r²SCAN+rVV10 with HSE06 band edges predicts that V_Ga in Ga5As3Se3 (Pmm2, #25) (1a site, fractional coordinates 0, 0, 0, growth limit where the defect forms most readily) (remark: further charges may be stable) has a defect formation energy E^f for a mid-gap Fermi level of 1.78 eV.
r2SCAN meta-GGA gives the (11-22) surface of TiCaTeO6 (P312, #149) (O-terminated, with 2 O beneath, from the bulk band edges) an E_vac − E_CBM of 4.76 eV.
r²SCAN+rVV10 gives the (101) surface of La2NiSb (Pnma) (ending in Sb over La) an outward displacement of the outermost Sb atoms relative to the slab centre of -0.15 angstrom.
r²SCAN+rVV10 with HSE06 band edges predicts that Cl_Se in t-selenium has a number of unpaired electrons in the +1 charge state of 0.00, a number of unpaired electrons in the 0 charge state of 1 and a number of unpaired electrons in the -1 charge state of 0.00.
r²SCAN with HSE06 band edges gives Ni on Zn's site in Cd2ZnS3 (Imm2) a FWHM at 300 K of the luminescence from electron capture by a centre of charge +1 of 0.32 eV.
r2SCAN meta-GGA predicts that SmOCl (samarium oxychloride) (P4/nmm, #129) has a volume of 17.9 Å3/atom. When SmOCl (P4/nmm) is measured, the volume is 17.76 Å³/atom (diffraction).
r2SCAN meta-GGA gives a dilute Si solute in Cu6YO8 (Fm-3m, #225) (remark: it replaces Cu; with a chemical potential of -0.44 eV for the replaced atom) an E_sol relative to the pure solute element of -3.84 eV.
r2SCAN meta-GGA predicts that the (110) surface of Ga2CuRh (Cmme, #67) (Ga2CuRh-terminated, with Ga2CuRh beneath) has a tensile surface stress τ averaged over in-plane directions of 3.0 N/m.
r²SCAN+U gives the (10-14) surface of MoGaF6 (R-3, #148) (F-terminated, with F and GaMoF2 beneath) a specific surface energy of 1.04 J/m2.
r²SCAN+rVV10 predicts that the (001) surface of PuSbTe (P4/nmm) (ending in Te over Pu) has a workfunction of 4.88 eV.
r²SCAN with HSE06 band edges predicts that interstitial Cu in cubic BAs (F-43m) (in the growth that favours it most) has a defect formation energy of the +1 charge state for EF at the valence band edge of 2.87 eV and a defect formation energy of the 0 charge state for EF at the valence band edge of 4.65 eV.
HSE06 hybrid DFT gives the tantalum–vacancy pair moving on the hafnium sublattice in HfO2 (hafnium oxide) (monoclinic, triply negative) (remark: this method missed its lab check) a [0 0 1] migration barrier of 3.50 eV.
r²SCAN with HSE06 band edges predicts that C_N in ZnMg2N2 (I4/mmm, #139) has an emission linewidth at 300 K for hole capture by the -1 charge state of 0.34 eV.
r2SCAN meta-GGA gives a dilute Pd solute in Ga2Co3Ge (Cmmm, #65) (remark: it replaces Co; with a chemical potential of -0.14 eV for the replaced atom) an E_sol relative to the pure solute element of -0.48 eV.
r²SCAN+rVV10 with HSE06 band edges predicts that Se_i in ordered Cd0.5Zn0.5Se (P3m1, #156) has a (+1/0) defect level above the top of the valence band of 0.18 eV and a (+1/0) defect level below the bottom of the conduction band of 1.57 eV.
r2SCAN meta-GGA gives the (10-10) surface of NiMnP (P-62m, #189) (Mn-terminated, with P beneath) a tensile surface stress τ averaged over in-plane directions of 1.9 N/m.
r2SCAN meta-GGA gives the (001) surface of Sr2FeReO6 (SFRO) (I4/m, #87) (terminated by a half-occupied layer of Sr2O2, with FeReO4 beneath) a specific surface energy of 1.27 J/m2.
HSE06 hybrid DFT predicts that the (100) surface of half-Heusler PtScSb (ScSb-terminated, with Pt beneath, from the bulk band edges) has an ionization energy of 3.77 eV.
r2SCAN meta-GGA gives V_Si⁰ in Si2BAs (I-42d, #122) (Si-rich chemical potentials) a net moment change of 0.0 Bohr magnetons.
r2SCAN meta-GGA gives the V_Ge–H_i center in quartz-type germanium dioxide (remark: v_Ge–H_i(-3) may not be converged; v_Ge–H_i can rearrange into a lower defect) a metastable (-2/-3) defect level above the top of the valence band of 3.15 eV.
r2SCAN meta-GGA gives the (0001) surface of shandite Sn2Co3S2 (terminated by a half-occupied layer of Sn, with S beneath) a m_loc of the uppermost Co sites of 0.40 Bohr magnetons.
r2SCAN meta-GGA gives the Ag_Zn–Cl_O center in ZnO (zinc oxide) a minimum energy found with respect to the nearest pair for charge 0 and defect–defect distance 3.23 Å of 0.34 eV, a minimum energy found with respect to the nearest pair for charge 0 and defect–defect distance 3.79 Å of 0.43 eV and a minimum energy found with respect to the nearest pair for charge 0 and defect–defect distance 4.57 Å of 0.44 eV.
r2SCAN meta-GGA gives Ce3CI5 (P-1, #2) a formation energy from the elements of -1.47 eV atom⁻¹.
r²SCAN with HSE06 band edges predicts that S vacancy in YPS (Pnma) (site 4c at 0.49 0.25 0.69) (remark: further charges may be stable) has a number of unpaired electrons in the +2 charge state of 0.00 and a number of unpaired electrons in the +1 charge state of 1.
r2SCAN meta-GGA gives chalcopyrite zinc tin nitride a volume of 13.5 Å3/atom.
r2SCAN meta-GGA gives the (001) surface of Au3Ba2 (Cmcm, #63) (Au3Ba2-terminated, with Au3Ba2 beneath) a tensile surface stress τ averaged over in-plane directions of 0.5 N/m.
r2SCAN meta-GGA gives a random alloy of LuNb0.1Ta0.9O4 (C2/c, #15) a formation energy from the elements of -3.51 eV atom⁻¹.
r2SCAN meta-GGA predicts that the (100) surface of MgLaGe (P4/nmm, #129) (terminated by a half-occupied layer of MgLaGe, with MgLaGe beneath) has a tensile surface stress τ averaged over in-plane directions of 0.9 N/m.
r2SCAN meta-GGA predicts that the (001) surface of orthorhombic TiGd2O5 (O-terminated, with Gd beneath) has a m_loc of the uppermost Gd sites of 6.78 Bohr magnetons.
r²SCAN+rVV10 gives the (110) surface of CaCl2 (calcium chloride) (P4_2/mnm, #136) (Cl-terminated, with Ca2Cl2 beneath, from the bulk band edges) an ionization energy of 8.26 eV.
r2SCAN meta-GGA predicts that the (001) surface of BiGaPt2Ti2 (I-42d, #122) (terminated by a half-occupied layer of Pt, with Ti beneath) has a tensile surface stress τ averaged over in-plane directions of 1.9 N/m.
r²SCAN with HSE06 band edges gives Zr_Dy in DyRbO2 (R-3m, #166) (optimal growth conditions for forming the defect) (remark: further charges may be stable) a defect formation energy of the +1 charge state for EF at the valence band edge of -3.33 eV and a defect formation energy of the 0 charge state for EF at the valence band edge of 1.21 eV.